AlB2-type chromium diboride, under biaxial strain of +2.25% in the (11$\bar{2}$0) plane, other dimensions fixed
functional: hybrid DFT (HSE06)
N(E) within ~0.2 eV of E$_{F}$: 0.177 states/eV per atom
spin polarization ratio near the Fermi energy: 2.74 %
largest atomic spin magnetic moment: 2.542 μ_B
elastic strain energy: 14.75 meV per atom
average in-plane stress (tensile positive): 12.66 GPa
measured: unstrained CrB2 (hexagonal C32 (AlB2-type), P6/mmm): ordered moment = 0.5 μB (single crystal, for Cr, neutron scattering)

europium platinum silver germanide EuPtAgGe$_{2}$ (I$\bar{4}$m2, no. 119)
functional: PBEsol+U
remark: not the ground state
N(E) within ~0.2 eV of E$_{F}$: 0.496 states/eV per atom
spin polarization ratio near the Fermi energy: -2.44 %
largest atomic spin magnetic moment: 6.712 μ_B

NbAu4 (I4/m)
functional: HSEsol
N(E) within ~0.2 eV of E$_{F}$: 0.581 states/eV per atom

Cu$_{2}$Ti intermetallic (Cmcm, no. 63)
functional: BEEF-vdW
N(E) within ~0.2 eV of E$_{F}$: 0.623 states/eV per atom

Lu2AsTe (R3m)
functional: DFT (r2SCAN)
N(E) within ~0.2 eV of E$_{F}$: 0.440 states/eV per atom
mean carrier speed at the Fermi energy: 4.394 10⁵ m/s
Drude ħω_p (rms average over x, y and z): 3.156 eV
bare in-plane plasma frequency ω$_{p}$,ab: 3.714 eV
c-axis Drude plasma frequency: 1.516 eV
direction-averaged ρλ: 23.42 10⁻¹⁶ Ω m²

Ba$_{2}$Al intermetallic (I4/mmm, no. 139)
functional: vdW-DF2
N(E) within ~0.2 eV of E$_{F}$: 0.835 states/eV per atom
mean carrier speed at the Fermi energy: 4.265 10⁵ m/s

ZrTiSe2Te2 (P3m1), +1% uniaxial strain along [11-20], other dimensions held
functional: OFR2
N(E) within ~0.2 eV of E$_{F}$: 0.306 states/eV per atom

HfCoNiSi3 (R3m), at 6 GPa
functional: DFT (PBEsol)
N(E) within ~0.2 eV of E$_{F}$: 0.349 states/eV per atom

Heusler ScCu2In (Fm-3m), -1% biaxial strain in the (001) plane
functional: DFT (PBEsol)
N(E) within ~0.2 eV of E$_{F}$: 0.366 states/eV per atom
mean carrier speed at the Fermi energy: 5.914 10⁵ m/s
elastic strain energy: 1.361 meV per atom
average in-plane stress (tensile positive): -1.311 GPa

La$_{2}$Pd$_{2}$GeAs (P$\bar{6}$m2, no. 187)
functional: BEEF-vdW
N(E) within ~0.2 eV of E$_{F}$: 0.618 states/eV per atom

infinite-layer SrCuO$_{2}$ (P4/mmm, no. 123)
functional: hybrid DFT (HSE06)
N(E) within ~0.2 eV of E$_{F}$: 0.140 states/eV per atom

CdPbBi2 (I-42d, No. 122)
functional: hybrid DFT (HSE06)
N(E) within ~0.2 eV of E$_{F}$: 0.105 states/eV per atom